Simulation summary

GaTi4O3 (P-3m1)
functional: DFT-r2SCAN
formation energy per atom: -1.94 eV atom⁻¹

tetragonal Pt7ZnGa4 (P4mm)
functional: DFT-r2SCAN
formation energy per atom: -0.53 eV atom⁻¹

orthorhombic Lu7Pt16Cu7BeZn (Imm2)
functional: DFT-r2SCAN
formation energy per atom: -0.87 eV atom⁻¹

hexagonal LaHfN2 (P6_3/mmc)
functional: DFT-r2SCAN
formation energy per atom: -1.62 eV atom⁻¹

orthorhombic Li2FeO2 (Immm)
functional: r²SCAN+U
formation energy per atom: -1.85 eV atom⁻¹

tetragonal RhSn2 (I4/mcm)
functional: DFT-r2SCAN
formation energy per atom: -0.36 eV atom⁻¹

Cs3TlLa4Ta4WO21 (Pm)
functional: DFT-PBEsol
formation energy per atom: -2.82 eV atom⁻¹

hexagonal WO3 (P6_3cm)
functional: PBE0
formation energy per atom: -2.12 eV atom⁻¹
lab value: WO3 (monoclinic, P21/c): formation enthalpy = -842.7 kJ/mol (298 K)

Ta4Mo3S14 (R3)
functional: DFT-r2SCAN
formation energy per atom: -1.09 eV atom⁻¹

tetragonal CoNi2Zn (P4/mmm)
functional: DFT-r2SCAN
formation energy per atom: -0.10 eV atom⁻¹

monoclinic Fr6AlSb3 (P2_1/m)
functional: r²SCAN+rVV10
formation energy per atom: -0.56 eV atom⁻¹

monoclinic Mg2HgAl2Se6 (C2)
functional: DFT-r2SCAN
formation energy per atom: -1.04 eV atom⁻¹

cubic Zr7WN8 (Fm-3m)
functional: DFT-r2SCAN
formation energy per atom: -1.68 eV atom⁻¹

orthorhombic BaLu2Te4 (Pnma)
functional: r²SCAN+rVV10
formation energy per atom: -1.75 eV atom⁻¹

tetragonal Ba4As2Se (I-42d)
functional: r²SCANh
formation energy per atom: -1.71 eV atom⁻¹

LiTlMg2Zn4S8 (P-4)
functional: r²SCAN+rVV10
formation energy per atom: -1.07 eV atom⁻¹

cubic RuRh7As4 (P-43m)
functional: DFT-r2SCAN
formation energy per atom: -0.46 eV atom⁻¹

rhombohedral Tb4Zr2N5 (R-3m)
functional: DFT-r2SCAN
formation energy per atom: -1.76 eV atom⁻¹

Ag13Ta12N11 (P-3m1)
functional: DFT-r2SCAN
formation energy per atom: -0.79 eV atom⁻¹

GeS2 (I41/acd)
functional: DFT-HSE06
formation energy per atom: -0.39 eV atom⁻¹
lab value: GeS2 (P21/c): formation enthalpy = -125 kJ/mol (at 298 K, by fluorine bomb calorimetry)

orthorhombic La2Au2Al (Immm)
functional: DFT-r2SCAN
formation energy per atom: -0.77 eV atom⁻¹

triclinic Na3Y7Ge2S8 (P1)
functional: HSEsol
formation energy per atom: -1.87 eV atom⁻¹

monoclinic Na3GaO3 (C2/m)
functional: DFT-r2SCAN
formation energy per atom: -1.79 eV atom⁻¹

tetragonal LaMg2TaN4 (I-42m)
functional: DFT-r2SCAN
formation energy per atom: -1.33 eV atom⁻¹

monoclinic Co3Ge4 (C2/m)
functional: DFT-r2SCAN
formation energy per atom: -0.02 eV atom⁻¹

tetragonal ThOs2P2 (I4/mmm)
functional: r²SCAN+rVV10
formation energy per atom: -0.81 eV atom⁻¹

Mg3MnO5 (C2/m)
functional: DFT-HSE06
formation energy per atom: -2.44 eV atom⁻¹

triclinic Cu2Ga2GeSiS8 (P1)
functional: DFT-HSE06
formation energy per atom: -0.64 eV atom⁻¹

tetragonal CdZnGe2As4 (I-42m)
functional: DFT-HSE06
formation energy per atom: -0.13 eV atom⁻¹

tetragonal NaCu4Cd2ZnGa4 (P4/mbm)
functional: DFT-r2SCAN
formation energy per atom: -0.07 eV atom⁻¹

monoclinic LiMg2Al2NbSi2O12 (P2_1)
functional: DFT-r2SCAN
formation energy per atom: -3.02 eV atom⁻¹

cubic Co25Al4 (I-43m)
functional: DFT-r2SCAN
formation energy per atom: -0.07 eV atom⁻¹